Simulation summary

Calculations on TeSe2 (space group R-3m) with r²SCAN+rVV10 yield a bulk modulus B of 30 GPa.

Calculations on CaSnO3 (space group P21/c) with hybrid DFT (HSE06) yield a calculated direct band gap of 4.30 eV, a calculated band gap with SOC of 4.24 eV and a calculated minimum vertical band gap in the presence of SOC of 4.31 eV. In the lab, CaSnO3 (Pnma) shows an optical gap of 4.44 eV (at an unstated temperature).

Calculations on NiCo₂AsO₆ (space group R3) with r²SCAN+U yield an E_hull of 41 meV atom⁻¹ and a ρ_calc of 6.07 g/cm^3.

Calculations on NbS2I2 (space group P-1) with r²SCAN+rVV10 yield a calculated minimum vertical band gap in the presence of SOC of 1.57 eV.

With r²SCAN+rVV10, we obtain for C₁₈H₁₆CoN₆O₂S₂ (space group P1̄) a bulk modulus B of 18 GPa.

Calculations on ordered Sc₃SbTe₀.₅Se₁.₅ (space group C2/m) with DFT (r2SCAN) yield an intraband plasma frequency of 3.03 eV, a root-mean-square Fermi velocity of 4.08 ×10⁵ m/s, a ρ_0λ product of 23.2 ×10⁻¹⁶ Ω m², a smallest intraband plasma frequency of 2.60 eV, a maximum plasma frequency of 3.49 eV and a ρλ along the most favorable axis of 18.3 ×10⁻¹⁶ Ω m².

Calculations on Sr₃V₂O₃S₄ (space group P6₃) with DFT (r2SCAN) yield an elastic constant C11 of 76.4 GPa, an elastic constant C12 of 46.5 GPa, an elastic constant C13 of 35.4 GPa, an elastic constant C33 of 99.5 GPa and an elastic constant C44 of 21.8 GPa.

With r²SCAN shifted to the HSE06 gap, we obtain for MgCdSnF6 (space group P312) a n(0) of 1.64, an electronic contribution to the dielectric constant of 2.69, a n(589 nm) of 1.67, a Δn(λ → ∞) of 0.010, a Δn at 589 nm of 0.009 and a ν_d of 27.

Calculations on FeMoSbO6 (space group P42nm) with r²SCAN+U yield an average net Bader charge per Fe atom of 1.55 e, an average net Bader charge per Mo atom of 2.70 e, an average net Bader charge per Sb atom of 3.07 e and an average net Bader charge per O atom of -1.22 e.

With DFT (r2SCAN), we obtain for Gd3AmZr4O14 (space group R-3m) a mean atomic volume of 13.5 Å3/atom.

With hybrid DFT (HSE06), we obtain for Rb₂AgPBr₆ (space group Fm3̄m) a calculated bandgap energy of 0.96 eV.

Calculations on Fe₂CoPd₅ (space group Pbam) with DFT (r2SCAN) yield a volume magnetization μ_0M of 1.08 T and a spin polarization at the Fermi level of -48 %.